Calculated properties

## Nb3Fe3Si5Ge (space group Immm)
PBE results
largest local spin magnetic moment μ_spin: 0.000 μ_B

## LuCrO3 (space group Pnma)
AM05 results
remark: not the ground state
largest local spin magnetic moment μ_spin: 2.676 μ_B
measured: ordered moment = 2.76 μB (orthorhombic perovskite (GdFeO3 type), for Cr, 1.5 K, neutron powder diffraction)

## MnCdTe2 (space group Cmmm), +1% biaxial strain in the (100) plane
PBE results
largest local spin magnetic moment μ_spin: 4.073 μ_B
total energy per atom referenced to zero strain: 1.437 meV per atom
mean in-plane stress (negative in compression): 0.905 GPa

## Fe2NiRb4O6 (space group C2/m)
r²SCAN results
largest local spin magnetic moment μ_spin: 2.730 μ_B

## MoWSr2O6 (space group Fm-3m)
r²SCAN results
remark: doubtful: differences from other cells or methods may come from unequal k-meshes, smearings or other settings
largest local spin magnetic moment μ_spin: 1.246 μ_B

## SrCoGe (space group P212121)
PBE results
largest local spin magnetic moment μ_spin: 0.560 μ_B

## SnNi8Mg2Sr3 (space group C2/m)
PBE results
largest local spin magnetic moment μ_spin: 0.000 μ_B

## MnInCl3 (space group R3m)
HSEsol results
remark: not the ground state
largest local spin magnetic moment μ_spin: 4.559 μ_B